Calculated properties

Cs2PoI6 (I4/m), +1.5% biaxial strain in the (001) plane
functional: HSE06 hybrid DFT
calculated lowest direct band-gap energy E_dir: 2.333 eV

Hf3S4Se2 (P31m)
functional: HSE06+D3
calculated bandgap energy: 1.62 eV

CsMgAgSe2 (Cmme)
functional: HSE06 hybrid DFT
calculated bandgap energy: 3.09 eV

TaAsO5 (P4/nmm)
functional: rMS-RPBEl
remark: doubtful: it includes the strain energy of another functional's geometry
E_form: -1.81 eV per atom

ZrOSe (P4/nmm), at the lattice parameters of ZrOS
functional: HSE06 hybrid DFT
calculated bandgap energy: 0.93 eV

Ni3ScMg2 (P4/mmm)
functional: SG4
lowest q = 0 optical phonon frequency ν_opt (minus sign if imaginary): 112.6 cm^-1

HgSb2Se2Cl2 (C2/m), biaxially strained by +2.4% in the (001) plane
functional: r2SCAN meta-GGA
lowest q = 0 optical phonon frequency ν_opt (minus sign if imaginary): -53.51 cm^-1

RuRhPt2 (P4/mmm)
functional: DFT-LDA
DOS within ~0.2 eV of EF: 1.473 states/eV per atom
average band velocity magnitude at EF: 3.621 10⁵ m/s

Pt3Cr2 (I4/mmm)
functional: r2SCAN meta-GGA
remark: doubtful: it relaxed to a cell whose proportions differ from the given one's by over 8%
magnetic moment per atom: 1.37 μ_B/atom

Ga2In2LuN5 (Imm2)
functional: r2SCAN meta-GGA
volume per atom: 14.0 Å³/atom

AlPt2Ti3 (P4/mmm)
functional: r2SCAN meta-GGA
DOS within ~0.2 eV of EF: 0.991 states/eV per atom

WLiRbO4 (I-4), uniaxial [001] strain of -3.6%
functional: PET-OMAD-S (machine-learned potential)
remark: without LO-TO splitting
highest phonon wavenumber at q = 0 (without LO–TO splitting): 938 cm^-1

magnesium metastannate (MgSnO3) (R3c)
functional: r2SCAN meta-GGA
unit-cell edge length a: 5.238 Å
unit cell dimension c: 14.05 Å
calculated density: 5.702 g/cm^3
mean nearest-neighbor separation: 2.034 Å

bismuth oxyselenide (Bi2O2Se) (I4/mmm), biaxially strained by +1.5% in the (110) plane
functional: PBEsol+D3
calculated lowest direct band-gap energy E_dir: 1.247 eV

tetra-auricupride (CuAu)
functional: EAM (force field)
volume per atom: 14.4 Å³/atom
experiment: volume 14.39 Å³/atom (diffraction)

Al2AsSb (P-4m2)
functional: HSE06 hybrid DFT
elastic constant C13: 46.99 GPa
elastic constant C33: 100.2 GPa
elastic constant C44: 47.69 GPa
Poisson's ratio (Hill): 0.255
empirical-model Hv: 5.722 GPa
longitudinal wave velocity of the polycrystalline aggregate: 5.366 km/s

MoZrGe2Si2 (C2/m)
functional: HSE06 hybrid DFT
remark: doubtful: it includes the strain energy of another functional's geometry
E_form: -0.30 eV per atom

Zn2Mg3S3Se2 (R3m), uniaxial [1-100] strain of -0.75%
functional: GGA-PBEsol
static relative permittivity: 8.0

GaScO3 (R-3)
functional: PBEsol0
calculated lowest direct band-gap energy E_dir: 6.999 eV

MoTiS4 (R3m), uniaxial [1-100] strain of -1.6%
functional: r²SCAN+D3(BJ)
calculated bandgap energy: 0.00 eV

Ga3V (I4/mmm)
functional: r²SCAN+D3(BJ)-ATM
DOS within ~0.2 eV of EF: 0.190 states/eV per atom
average band velocity magnitude at EF: 2.264 10⁵ m/s

AlInLi2SeS3 (P1), biaxially strained by -1.6% in the (001) plane
functional: HSE06 hybrid DFT
volume per atom: 21.8 Å³/atom

AuMg2Sr (Cmcm)
functional: HSEsol
DOS within ~0.2 eV of EF: 0.432 states/eV per atom

Ga2InNAs2 (Imm2), under +1.12% shear between [100] and [001]
functional: GGA-PBEsol
remark: without LO-TO splitting
highest phonon wavenumber at q = 0 (without LO–TO splitting): 434 cm^-1

Bi2Se3 (P-421c)
functional: GGA-PBEsol
volume per atom: 31.0 Å³/atom
experiment: Bi2Se3 (R-3m): volume 28.38 Å³/atom (diffraction)

ZnMgO2 (P-6m2)
functional: DFT-LDA
volume per atom: 10.8 Å³/atom

Sn3Sb2 (P-3m1)
functional: r2SCAN meta-GGA
E_form: 0.18 eV per atom

Rh3Ca2 (Immm)
functional: PET-OMat-S (machine-learned potential)
modulus of rigidity (Hill average): 26.60 GPa
Young's modulus (Voigt–Reuss–Hill average): 72.39 GPa
Poisson's ratio (Hill): 0.361
longitudinal wave velocity of the polycrystalline aggregate: 4.405 km/s
polycrystalline transverse sound velocity: 2.057 km/s
θD from elastic constants: 251.8 K

ZnCo2Zr2 (C2/m)
functional: AM05
DOS within ~0.4 eV of EF: 0.917 states/eV per atom

CuPt2Hf (I4/mmm)
functional: r2SCAN meta-GGA
volume per atom: 15.5 Å³/atom

TiHfC2 (Pmmn)
functional: r2SCAN meta-GGA
E_form: -1.04 eV per atom

RhPt3 (Pm-3m), at 4 gigapascals
functional: vdW-DF-C09
DOS within ~0.2 eV of EF: 1.783 states/eV per atom
average band velocity magnitude at EF: 3.196 10⁵ m/s